First-principles data

PET-OMat-S (machine-learned potential) run on In₂Ga₂As₃Sb (P3m1), (0001)-plane biaxial strain: +1% finished: volume = 28.8 Å³/atom
PBEsol run on HfNbF6 (Fm-3m) finished: volume = 17.6 Å³/atom
MACE-MPA-0 (machine-learned potential) run on Pt₂SnPb (P6̄m2) finished: volume = 21.9 Å³/atom
vdW-DF run on NbTiS₄ (P1̄) finished: volume = 21.3 Å³/atom
PET-OMAD-S (machine-learned potential) run on V₃Cu (Cmmm) finished: volume = 12.5 Å³/atom
r2SCAN+D3(BJ) run on TiPtS₂Se₂ (P3m1), -3% uniaxial deformation along [11̄00] finished: volume = 20.4 Å³/atom
PET-OMat-S (machine-learned potential) run on Ba₂SrO₃ (Cmcm) finished: volume = 20.1 Å³/atom
r2SCAN run on Be2Zn3SSe4 (R3m) finished: volume = 19.9 Å³/atom
r2SCAN run on gallium(III) arsenide (P6₃/mmc) finished: volume = 19.1 Å³/atom; vs lab value: GaAs (F-43m): volume = 22.59 Å³/atom (diffraction)
PBEsol run on HgIn₂Te₃Se (Cm) finished: volume = 33.2 Å³/atom
r2SCAN run on Ba₂TiSnSe₆ (Fm3̄m) finished: volume = 27.9 Å³/atom
vdW-DF2 run on KRbH₂F₄ (I422) finished: volume = 15.0 Å³/atom
HSE06 run on WRu₃Al₂ (P4/mmm), (100)-plane biaxial strain: +1% finished: volume = 13.8 Å³/atom
LDA run on fcc platinum finished: volume = 14.7 Å³/atom; vs lab value: volume = 15.09 Å³/atom (diffraction)
rigid-ion Morse (force field) run on Sc2TiSnO7 (Cm) (remark: doubtful: it relaxed to a cell whose proportions differ from the given one's by over 8%) finished: volume = 14.2 Å³/atom
HSE06 run on LaSb₂O₄Br (P4/mmm) finished: volume = 17.3 Å³/atom
PBEsol run on CaAuAgSi₂ (F222) finished: volume = 18.5 Å³/atom
rev-vdW-DF2 run on Cd₂CuInSe₄ (Cm) finished: volume = 27.6 Å³/atom
GFN1-xTB (tight binding) run on TiNbSe₄ (P2/m), (001)-plane biaxial strain: +1% (remark: doubtful: it relaxed to a cell whose proportions differ from the given one's by over 8%) finished: volume = 17.8 Å³/atom
HSE06 run on CsKTlTaSe₄ (I222) finished: volume = 36.0 Å³/atom
r2SCAN run on rubidium hexafluorozirconate (Fm3̄m) finished: volume = 18.8 Å³/atom; vs lab value: Rb2ZrF6 (P-3m1): volume = 17.60 Å³/atom (diffraction)
MS0 run on A7 elemental antimony finished: volume = 29.8 Å³/atom; vs lab value: volume = 29.99 Å³/atom (78 K, diffraction)
vdW-DF-cx run on Ba₂ReH₇ (Cm) finished: volume = 14.1 Å³/atom
PET-OMat-S (machine-learned potential) run on Ti4ZnCoN2 (Amm2), -1.2% biaxial strain in the (010) plane finished: volume = 12.0 Å³/atom
LDA run on Ba₂AuBi (Fm3̄m) finished: volume = 33.4 Å³/atom
PET-OMAD-S (machine-learned potential) run on GaBP₂ (P3m1) finished: volume = 15.5 Å³/atom
MACE-MPA-0 (machine-learned potential) run on YRh (P6₃/mmc) finished: volume = 22.9 Å³/atom; vs lab value: YRh (Pm-3m): volume = 19.77 Å³/atom (diffraction)
r2SCAN+D4 run on InAl₃Sb₂As₂ (Cm) finished: volume = 27.1 Å³/atom
WC run on ZnHgTe₂ (P3m1), (112̄0)-plane biaxial strain: +3% finished: volume = 32.9 Å³/atom
r2SCAN run on AlBNP (P3m1), -2% uniaxial deformation along [11̄00] finished: volume = 11.3 Å³/atom
PBEsol run on rock-salt hafnium mononitride (Fm3̄m), +0.8% uniaxial deformation along [111] finished: volume = 11.4 Å³/atom; vs lab value: unstrained HfN (Fm-3m): volume = 11.53 Å³/atom (diffraction)
PBEsol run on CsNbO3 (R3m) finished: volume = 14.8 Å³/atom; vs lab value: CsNbO3 (P21/c): volume = 18.67 Å³/atom (diffraction)